Simulation summary

Cu2 Ga1 In1 S2 Se2 (space group No. 42) by SevenNet-l3i5 (machine-learned potential) => volume 22.1 Å^3/atom
Mg1 Rh3 V2 (space group No. 123) by GGA-PBEsol => volume 13.8 Å^3/atom
Ag1 In4 Ni1 (space group No. 123) by r2SCAN+rVV10 => volume 21.2 Å^3/atom
Al3 Ge3 Nb2 Ni4 (space group No. 139), at 20 gigapascals by HSE => volume 12.1 Å^3/atom
Mo3Rh2Cu3 (space group P-4m2) by GGA-PBEsol => volume 13.5 Å^3/atom
P3 Y2 Zr1 (space group No. 139), +1% (001) biaxial strain by r2SCAN+SOC => volume 21.6 Å^3/atom
S2 Te1 (space group No. 166), -1% (0001) biaxial strain by DFT-LDA => volume 23.3 Å^3/atom
gamma-TiCu (space group P4/nmm), -1.2% biaxial strain in the (100) plane by HSE => volume 14.1 Å^3/atom; vs expt.: unstrained TiCu (P4/nmm): volume 14.22 Å³/atom (diffraction)
CdHgO2 (space group I-42d) by r²SCAN => volume 17.0 Å^3/atom; vs expt.: CdHgO2 (C2/m): volume 15.04 Å³/atom (diffraction)
Au2 In1 Mg4 (space group No. 166) by r²SCAN => volume 20.2 Å^3/atom
Cd1 Li2 Si1 Te4 (space group No. 121) by GGA-PBEsol => volume 29.6 Å^3/atom
ZnCd3Sb4P4 (space group P1) by r²SCAN => volume 25.8 Å^3/atom
ordered InP₀.₈Sb₀.₂ (space group No. 160) by PET-OMat-S (machine-learned potential) => volume 28.3 Å^3/atom
Al4 As2 P1 Sb1 (space group No. 160) by MS0 => volume 24.0 Å^3/atom
antifluorite Mg₂Ge by PET-MAD-S 1.6 (machine-learned potential) => volume 21.5 Å^3/atom
Mg1 O3 V1 (space group No. 63), -2% uniaxial deformation along [001] by GGA-PBEsol => volume 13.7 Å^3/atom; vs expt.: unstrained Mg1 O3 V1 (Cmmm): volume 13.88 Å³/atom (diffraction)